First-principles data

formula  space group  case  method  remark  result  lab value
InGaAl2N4  Pm  -  revPBE+D3  -  theoretical band gap 1.62 eV  -
orthorhombic SnGe$_2$O$_6$  C222  -  DFT-PBEsol  -  theoretical smallest direct gap 2.579 eV  -
tetragonal Ga$_2$Te$_5$ (digallium pentatelluride)  I4/m  -  HSE06@PBE  -  theoretical band gap 1.48 eV  Ga2Te5 (I4/m): smallest direct gap 1.36 eV (film, optical absorption corrected for scattering)
trigonal Cd$_3$SeTe$_2$  P3m1  -  HSE06@PBE  -  theoretical band gap 1.07 eV  -
monoclinic CuNi$_2$Co  P2/m  -  DFT-PBEsol  -  ΔE$_f$ 0.08 eV/atom  -
Cu3IBr2  P-3m1  -  DFT-r2SCAN  without LO-TO splitting  maximum zone-center phonon frequency (no LO-TO splitting) 136 cm⁻¹  -
SnWS2Se2  -  sheet  DFT-PBE  -  E$_{vac}$ − E$_F$ 5.72 eV  -
orthorhombic Pb$_2$ZrTiO$_6$ (PZT 50/50)  Pmm2  +1.5% uniaxial strain along [100]  DFT-PBEsol  -  atomic volume 13.6 A^3/atom  -
monoclinic NbInO$_2$S$_2$  P2$_1$  -1.6% biaxial strain in the (001) plane  DFT-PBE  -  theoretical smallest direct gap 1.680 eV  -
orthorhombic ZrHf$_3$C$_3$N  Pmmm  -  revPBE  doubtful: it includes the strain energy of another functional's geometry  ΔE$_f$ -1.17 eV/atom  -
trigonal Ca$_2$NF (calcium nitride fluoride)  P$\bar{3}$m1  -  PET-MAD-S 1.6 (machine-learned potential)  -  lowest ω$_{opt}$(Γ) (< 0 if imaginary) 44.26 cm⁻¹  -
GeGa2S4  R-3m  at 2 GPa  rev-vdW-DF2  -  DOS near E$_F$ (about ±0.2 eV) 0.144 states/eV per atom  -